According to DFT-LDA, Au6PdMg (space group No. 139) (under biaxial strain of -0.8% in the (001) plane) has a near-Fermi-level density of states (DOS, window half-width ≈ 0.2 eV) of 0.306 states/eV per atom.
At the DFT (PBEsol) level, Be3CdSe2Te2 (space group No. 160) shows a formation energy of -0.48 eV per atom.
According to MACE-MPA-0 (machine-learned potential), AlInP2 (space group No. 115) ([001] axis strained uniaxially by +1%) has an elastic strain energy of 0.502 meV per atom and a σ_uniaxial (tensile > 0) of 0.683 GPa.
According to r2SCAN meta-GGA, InPd3AuNi (space group No. 187) has a crystal density of 12.18 g/cm^3, an average nearest-neighbor distance of 2.620 Å, an a-axis length of 4.493 Å, a c-axis length of 5.381 Å and an average Pd-site bond length (first coordination sphere) of 2.862 Å.
According to vdW-DF2, C30H15IN9 (space group No. 1) (at p = 3 GPa) (remark: doubtful: the cell isn't fully relaxed) has an average volume per atom of 10.7 Å³/atom. Measurements on C30H15IN9 (P1) at ambient pressure find a volume of 12.48 Å³/atom (293 K, diffraction).
At the rVV10 level, C2Cl4N3P (space group Cmcm) (at 6 GPa) (remark: without LO-TO splitting) shows a highest-frequency Γ mode without LO–TO splitting of 1512 cm-1.
At the rev-vdW-DF2 level, PdTeO3 (space group No. 11) (remark: without LO-TO splitting) shows a highest-frequency Γ mode without LO–TO splitting of 638 cm-1.
At the r2SCAN+D3(BJ) level, MoTa4Se10 (space group No. 8) shows a near-Fermi-level density of states (DOS, window half-width ≈ 0.4 eV) of 0.411 states/eV per atom.
At the r2SCAN+rVV10 level, RuPbSrBaO6 (space group No. 216) (remark: not the ground state) shows a magnetization M of 0.32 μB/atom.
At the DFT (PBEsol) level, V2CuSi2 (space group No. 127) shows an average volume per atom of 12.7 Å³/atom.
According to PET-OMat-S (machine-learned potential), NiCuRh4Ru6 (space group No. 156) has a modulus of rigidity (Hill average) of 117.7 GPa, an aggregate Young's modulus Y (VRH) of 304.9 GPa, an elastic stiffness c11 of 444.2 GPa, an elastic stiffness c12 of 158.6 GPa, an elastic stiffness c13 of 147.5 GPa and an elastic stiffness c33 of 437.2 GPa.
At the DFT (PBEsol) level, Al5InP5Sb (space group No. 8) shows a calculated lowest direct bandgap of 0.760 eV.